Simulation summary

GaAl$_{3}$InSb$_{5}$ in No. 8 by PBE+D4 -> E$_{form}$ -0.09 eV/atom
WGeSi in No. 107 by SevenNet-l3i5 (machine-learned potential) -> E$_{form}$ -0.15 eV/atom
α-titanous chloride in No. 148 by LDA -> E$_{form}$ -1.89 eV/atom [measured: formation enthalpy -691 kJ/mol (α, BiI3 type)]
gallium monoarsenide by LDA (remark: doubtful: it includes the strain energy of another functional's geometry) -> E$_{form}$ -0.29 eV/atom [measured: formation enthalpy -71 kJ/mol]
Ge$_{2}$N$_{2}$O in No. 44 by PBE (remark: doubtful) -> E$_{form}$ -0.46 eV/atom
KAgAlF5 in Pmmm by PBEsol -> E$_{form}$ -2.72 eV/atom
Ga$_{2}$NAs in No. 156 by LDA (remark: doubtful: it includes the strain energy of another functional's geometry) -> E$_{form}$ -0.22 eV/atom
pyrite-type palladium disulfide in No. 205 by LAK (remark: doubtful: it includes the strain energy of another functional's geometry) -> E$_{form}$ -0.27 eV/atom [measured: PdS2 (Pbca): formation enthalpy -78.21 kJ/mol (298 K, experimental value quoted from the compilation of Kubaschewski et al.)]
InGaAl6B4As12 in P1 by PBE -> E$_{form}$ -0.12 eV/atom
Ag$_{3}$Li$_{2}$Cd in No. 164 by LDA -> E$_{form}$ -0.22 eV/atom
LiCu$_{2}$Cd in No. 194 by PET-MAD-S 1.6 (machine-learned potential) -> E$_{form}$ -0.01 eV/atom
NbWSe$_{2}$Te$_{2}$ in No. 187 by r2SCAN+D3(BJ) -> E$_{form}$ -0.49 eV/atom
TiTaCN in No. 160 by PET-OMAD-S (machine-learned potential) -> E$_{form}$ -1.27 eV/atom
alpha-Al2O3 in R-3c by PBEsol -> E$_{form}$ -3.10 eV/atom [measured: formation enthalpy -1675.7 kJ/mol (rhombohedral, 298 K)]
NbW$_{2}$Mo$_{3}$ in No. 12 by MACE-MPA-0 (machine-learned potential) -> E$_{form}$ -0.06 eV/atom
2H-lanthanum(II) bromide, two-dimensional crystal, 1 monolayer by PBE+D3(BJ) -> E$_{form}$ -1.89 eV/atom
HfZrTaSe$_{6}$ in No. 8, two-dimensional crystal, 1 monolayer by PET-OMAD-S (machine-learned potential) (remark: doubtful: it includes the strain energy of another functional's geometry) -> E$_{form}$ -1.12 eV/atom
B1 indium mononitride by revPBE (remark: doubtful: it includes the strain energy of another functional's geometry) -> E$_{form}$ 0.45 eV/atom [measured: InN (P63mc): formation enthalpy -4.8 kcal/mol (298 K)]
K$_{2}$NaLiTa$_{4}$O$_{12}$ in No. 38 by r2SCAN (remark: doubtful: it includes the strain energy of another functional's geometry) -> E$_{form}$ -2.92 eV/atom
BaPt$_{2}$S$_{3}$ in No. 92 by PW91 (remark: doubtful: it includes the strain energy of another functional's geometry) -> E$_{form}$ -1.02 eV/atom
KPb$_{2}$ in No. 227 by LDA (remark: doubtful: it includes the strain energy of another functional's geometry) -> E$_{form}$ -0.24 eV/atom
TiMoWReS$_{8}$ in No. 25 by PBE (remark: doubtful: it includes the strain energy of another functional's geometry) -> E$_{form}$ -0.76 eV/atom
TiGeSi in C2/c by RPBE (remark: doubtful: it includes the strain energy of another functional's geometry) -> E$_{form}$ -0.39 eV/atom
Ba$_{3}$Cd$_{2}$Sb$_{4}$ in No. 12 by PBE -> E$_{form}$ -0.78 eV/atom
AuInSn in No. 38 by PBEsol -> E$_{form}$ -0.21 eV/atom
CdAl$_{2}$S$_{2}$O$_{2}$ in No. 74 by PBEsol -> E$_{form}$ -1.57 eV/atom
LuSc$_{7}$Te in No. 174 by SevenNet-0 (machine-learned potential) -> E$_{form}$ -0.29 eV/atom
ZnCdSn$_{2}$O$_{6}$ in No. 146 by AM05 -> E$_{form}$ -1.43 eV/atom
HfCoNiSi$_{2}$ in No. 119 by PBE -> E$_{form}$ -0.72 eV/atom
ThRh2 in P63/mmc by r2SCAN -> E$_{form}$ -0.84 eV/atom
PtNi$_{6}$ in No. 12 by PBEsol -> E$_{form}$ -0.01 eV/atom
Al$_{2}$GaP$_{3}$O$_{12}$ in No. 5 by PBE -> E$_{form}$ -2.48 eV/atom